Calculations on kagome Fe3Sn2 with DFT-r2SCAN yield a largest atomic magnetic moment of 2.63 μB, a saturation magnetization of 1.04 T, a Fermi-level spin polarization magnitude of 23 % and a FM stabilisation energy against the most favourable competing order of 10 meV per magnetic atom. As measured, it has an ordered moment of 2.1 μB (single crystal, for Fe, 5 K, saturation magnetization per Fe) and a net moment of 1.18 μB/atom (roughly, at 5 K).